GGA-PBE gives Li2FeSbO6 in R3, No. 146 a theoretical least direct gap of 0.82 eV.
r²SCAN predicts that perovskite-type GdRh3B has a density of 10.74 g/cm³, a cohesive energy of 6.10 eV/atom and a states at Fermi level of 0.46 per eV per atom.
r²SCAN gives PrAuSn in P6_3mc, No. 186 (remark: 4f moments left out) a net moment of 0.0 μB per atom.
r²SCAN predicts that NaBPO4F in P21 has a volume of 13 Å³ per atom.
vdW-DF-cx gives Bi2AsS2 in C2/m, No. 12 an energy of formation of -0.3 eV per atom.
HSE predicts that SrH2 in Fm-3m has a theoretical band gap of 1.8 eV.
r²SCAN gives antiperovskite Mn3ZnN in Pm-3m a volume of 12 Å³ per atom. Measurements on Mn3ZnN (Pm-3m) find a volume of 11.88 Å³/atom (diffraction).
r²SCAN predicts that Na2Cu4Te3 in P-3m1 has a volume of 22 Å³ per atom.
r²SCAN gives LaCu3Mn4O11 in Cm, No. 8 a largest atomic moment of 3.03 μB, a magnetisation of 0.71 T, a size of the spin polarisation at Fermi level of 100 % and a lead of parallel spins over the best other order of 29 meV per magnetic atom.
r²SCAN gives CaAlSi in Pnma, No. 62 a density of 2.42 g/cm³, an energy above competing phases of 48 meV/atom, a cohesive energy of 3.84 eV/atom and a states at Fermi level of 0.27 per eV per atom.
HSE predicts that K2Te5 in Cmce, No. 64 has a theoretical least direct gap of 0.60 eV.
optB86b-vdW gives SnIr4Te7 in R3, No. 146 a density of 10.83 g/cm³, an energy above competing phases of 19 meV/atom and a states at Fermi level of 0.57 per eV per atom.
r²SCAN predicts that Lu4Sn3O12 in P-1, No. 2 has a density of 8.65 g/cm³, an energy above competing phases of 8 meV/atom and a cohesive energy of 6.15 eV/atom.
r²SCAN+U gives PbFe2F6 in Fddd a theoretical least direct gap of 2.82 eV.
HSE predicts that AgSrBiTe3 in Cmcm has a theoretical least direct gap of 1.67 eV.
HSE gives LiBiTe2 in P3m1, No. 156 a theoretical band gap of 1.8 eV.
r²SCAN+U predicts that NaLaCoWO6 in P2_1, No. 4 has a largest atomic moment of 2.61 μB, a magnetisation of 0.00 T and a lead of parallel spins over the best other order of -3 meV per magnetic atom.
r²SCAN predicts that Sc2Rh3Sn3 in P6_3/mcm, No. 193 has a volume of 19 Å³ per atom.
r²SCAN+rVV10 gives Sb3O4F in P2/c, No. 13 a net moment of 0.0 μB per atom.
a fit to the RPA's screening (on r²SCAN's bands) predicts that zinc-blende magnesium selenide has an inverse range of the screening of 1.13 Å⁻¹.
r²SCAN predicts that PdTl2 in I4/mcm, No. 140 has a bulk modulus of 66 GPa.
r²SCAN+rVV10 gives LiBaCuS2 in P4/nmm, No. 129 an energy of formation of -1.5 eV per atom.
r²SCAN gives LiMnF4 in P2/c a theoretical least direct gap of 1.81 eV.
r²SCAN+U predicts that Sr2Co2O5 in Pm, No. 6 has a spin polarisation of a current along its best direction of 0.0 %, a largest altermagnetic splitting of 0.00 eV, a mean altermagnetic splitting of 0.000 eV and a lead of the best altermagnetic order over the best other of -9.3 meV per magnetic atom.